crystal, symmetry, method, formation energy [eV per atom], experimental value
MgCu9Sn2, P-4m2, r²SCAN, -0.01, -
Cs4Te3SeS2, "Pm, No. 6", r2SCAN+rVV10, -0.98, -
β′-NbRu, -, r²SCAN, -0.21, -
molybdenum boride (Mo2B), "Cmcm, No. 63", r²SCAN, -0.33, Mo2B (I4/mcm): formation enthalpy -25.5 kcal/mol (298 K)
KSbO2, "C2/c, No. 15", r2SCAN+rVV10, -1.70, -
Tl2In4GeSe8, "P4, No. 75", r2SCAN+rVV10, -0.54, -
tantalum indium antimonide (Ta6InSb), "Pm-3, No. 200", r²SCAN, -0.05, -
lanthanum yttrium aluminum oxide (LaYAl2O6), "Pmn2_1, No. 31", HSE, -3.43, -
Ca5Sm2Rh intermetallic, "C2/m, No. 12", r²SCAN, -0.21, -
barium hafnium arsenide (Ba4HfAs4), "P-43n, No. 218", r²SCAN, -1.38, -
ZrRhSn intermetallic, "P-62c, No. 190", r²SCAN, -0.84, -
HfZr2Pd, P4/nmm, r²SCAN, -0.35, -
Be2B3C2N7, "P1, No. 1", rev-vdW-DF2, -0.90, -
NaHCl2, R-3m, r2SCAN+rVV10, -1.35, -
thallium cadmium oxide (TlCd4O5), "I4/m, No. 87", GGA-PBEsol, -0.96, -
Bi4Po2S, "R-3m, No. 166", optB86b-vdW, -0.16, -
LiNiCr(PO4)2, "Pmn2_1, No. 31", r2SCAN+U, -2.34, -
K2Ba3Ta2W2O15, P-3m1, r²SCAN, -2.92, -
PbDyBi3Si3O13, "P6_3, No. 173", r²SCAN, -2.40, -
CsSc2Te4, P2/m, r²SCAN, -1.33, -
zinc titanium oxide (ZnTiO3), "P1, No. 1", r2SCANh, -2.66, ZnTiO3 (R-3): formation enthalpy -309.1 kcal/mol (298 K)
Ba2FeSbO6, "Fm-3m, No. 225", r2SCAN+U, -2.43, -
Zn3GeP2Se2, "Pm, No. 6", r2SCAN+rVV10, -0.48, -
titanium tin oxide (Ti3Sn2O10), "Pbcn, No. 60", r²SCAN, -2.72, -
cobalt zinc boride (Co7ZnB4), "Pmm2, No. 25", r²SCAN, -0.11, -
SiO2, "Cc, No. 9", GGA-PBEsol, -2.85, "formation enthalpy -907.4 kJ/mol (298.15 K, assessed thermochemical data)"
rhenium carbide (Re9C), "P-6m2, No. 187", r²SCAN, -0.01, -
Ag2GaNbO2(AsO4)2, Pna21, r2SCAN+rVV10, -1.62, -
zinc bismuth antimonide (Zn2BiSb3), "P2_1/c, No. 14", r²SCAN, -0.06, -
K2Al4SnTe8, C2, r²SCAN, -0.71, -
CoNi3Be4 intermetallic, "Im-3m, No. 229", r²SCAN, -0.43, -
thallium iron telluride (TlFe2Te2), "Cmmm, No. 65", r²SCAN, -0.15, -